First-principles data

Formula  Space group  System  experiment  Method  Remark  Result
P  -  sheet, +0.8% uniaxial strain along a shortest lattice vector  -  r²SCAN  -  electron affinity 4.17 eV
2H-CuInO2  -  -  -  PBE+D3(BJ)  -  lowest ω_opt(Γ) (< 0 if imaginary) 28.39 cm^-1
tetragonal WGe2  I4/mmm, No. 139  -0.5% biaxial strain in the (100) plane  WGe2 (MoSi2 type, I4/mmm): a = 3.32, c = 8.192 Å (Ge-rich limit of homogeneity range, quenched from 77 kbar synthesis, X-ray powder diffraction); unstrained WGe2 (MoSi2 type, I4/mmm): density = 12.1 g/cm³ (X-ray density, Ge-rich limit of homogeneity range, X-ray powder diffraction)  GGA-PBEsol  -  lattice constant c 8.155 Å; ρ 12.28 g/cm³; average nearest-neighbour interatomic distance 2.668 Å; shortest W nearest-neighbour distance 2.688 Å; longest center-to-vertex distance in the W coordination polyhedron 2.748 Å; perpendicular strain ε⊥ along the (100) normal 0.337 %
orthorhombic LuLaTe6  Amm2, No. 38  -  -  PBE+D3(BJ)  -  longest center-to-vertex distance in the Lu coordination polyhedron 3.258 Å
rhombohedral HgZnSn2O6  R3, No. 146  +2.4% biaxial strain in the (0001) plane, other dimensions held  -  optB88-vdW  -  strain energy 15.92 meV per atom; mean in-plane stress σ∥ (positive = tensile) 7.707 GPa
Sc2Se3  Pnma  -2% biaxial strain in the (100) plane  -  PET-OMat-S (machine-learned potential)  -  strain energy 6.779 meV per atom; mean in-plane stress σ∥ (positive = tensile) -2.619 GPa
rhombohedral TaMoN2  R-3m, No. 166  -  -  GGA-PBE  -  density of states within about 0.2 eV of the Fermi energy 0.668 states/eV per atom; average vF 5.548 10⁵ m/s
Hg4ZnS5  R3m  -1.6% biaxial strain in the (10-10) plane  -  PBE0+D3(BJ)-ATM  -  calculated Eg 1.25 eV
orthorhombic TaVN2  Pmm2, No. 25  -  -  r²SCAN  doubtful: it includes the strain energy of another functional's geometry  enthalpy of formation -1.31 eV per atom
trigonal Zr10AlGaSn6  P-31m, No. 162  -  -  LDA  doubtful: it includes the strain energy of another functional's geometry  enthalpy of formation -0.71 eV per atom
trigonal Zn3SeTe2  P-3m1, No. 164  -  -  RPBE+SOC  -  density of states within about 0.2 eV of the Fermi energy 0.369 states/eV per atom
orthorhombic WMoO6  Amm2, No. 38  +1% biaxial strain in the (001) plane  -  HSE06@PBE  -  calculated Eg (direct) 2.942 eV
K2Hg3Ge2S8  C2  -1.5% uniaxial strain along [100]  unstrained K2Hg3Ge2S8 (C2): volume = 25.76 Å³/atom (293 K, diffraction)  GGA-PBEsol  -  volume 25.8 A^3/atom
tetragonal Pd2Si  I4/mmm, No. 139  -  -  LDA  -  density of states within about 0.2 eV of the Fermi energy 0.361 states/eV per atom; average vF 7.888 10⁵ m/s
ferroelectric orthorhombic ZrO2  -  -2% biaxial strain in the (001) plane  -  r²SCAN  doubtful  harmonic average of the effective mass of holes over crystal directions 2.167 m_0
Sn7Si3  Imm2  -  -  PET-OMAD-S (machine-learned potential)  -  enthalpy of formation 0.16 eV per atom